Calculated properties

Cs2IrCl2Br4 (I4/mmm)
functional: GGA-PBEsol
electronic density of states near the Fermi level (within about 0.2 eV): 0.822 states/eV per atom

ScHf2NbO8 (I-4m2)
functional: BLYP
effective mass of electrons: 1.08 m₀

As3Ga2In (Cmc21)
functional: r2SCAN+D3(BJ)
calculated lowest direct bandgap: 0.513 eV

CrAl3 (I4/mmm), -2% uniaxial strain along [001]
functional: LDA
remark: not the ground state
volume: 13.7 Å3/atom

hexagonal close-packed wolfram
functional: r2SCAN+SOC
volume: 16.3 Å3/atom
experimental value: W (Im-3m): volume = 15.85 Å³/atom (diffraction)

MoNb2Se2Te4 (P3m1)
functional: r2SCAN+rVV10
a: 3.543 Å
c: 21.35 Å
ρ_calc: 6.797 g/cm³
mean NN distance: 2.716 Å

CdZn2BiSb (P-3m1), -1.5% biaxial strain in the (0001) plane, other dimensions held
functional: GGA-PBEsol
electronic density of states near the Fermi level (within about 0.2 eV): 0.341 states/eV per atom
energy difference ΔE with respect to the unstrained lattice: 4.832 meV/atom
direction-averaged in-plane stress σ_ip (positive for tension): -1.988 GPa

GaNNb3 (Cmcm), +1.6% biaxial strain in the (001) plane, other dimensions held
functional: r2SCAN+SOC
electronic density of states near the Fermi level (within about 0.2 eV): 0.475 states/eV per atom

C4CrTiV2 (R3m), +1.5% biaxial strain in the (0001) plane
functional: GGA-PBEsol
calculated VBM–CBM gap: 0.00 eV

La2Ga2ZnCd (P-3m1)
functional: GGA-PBEsol
volume: 23.5 Å3/atom

UIr2Ge2 (I4/mmm), +3% biaxial strain in the (001) plane
functional: optB86b-vdW
remark: not the ground state
electronic density of states near the Fermi level (within about 0.2 eV): 1.607 states/eV per atom
spin polarization near the Fermi level: 65.77 %
maximum local spin moment: 2.092 μB

AgHRaS (P4/nmm)
functional: r²SCAN
directional harmonic mean hole mass ⟨1/m_h*⟩⁻¹: 0.900 m₀
polycrystalline shear modulus in the Voigt-Reuss-Hill approximation: 22.30 GPa
Hill-averaged Young's modulus: 57.50 GPa
elastic constant C11: 84.83 GPa
elastic constant C12: 23.31 GPa

AgCo2Ni (P4/mmm)
functional: LDA
calculated VBM–CBM gap: 0.00 eV

chalcopyrite LiInSe2 (I-42d)
functional: WC
remark: doubtful: it includes the strain energy of another functional's geometry
E_f: -0.84 eV per atom

tungsten(IV) sulfide (P-6m2), +1.5% biaxial strain in the (0001) plane, other dimensions held
functional: r2SCAN+D3(BJ)
calculated lowest direct bandgap: 1.716 eV
experimental value: WS2 (P63/mmc): smallest direct gap = 1.97 eV (roughly, as the A exciton's energy, at an unstated temperature, by spectroscopic ellipsometry, on exfoliated multilayer flakes)

Co10Cu2MoW3 (P4/mmm), at 7.5 GPa
functional: v2-sregTM
remark: doubtful: a reported test of magnetic order or of stability may not show what is said of it
maximum local spin moment: 1.271 μB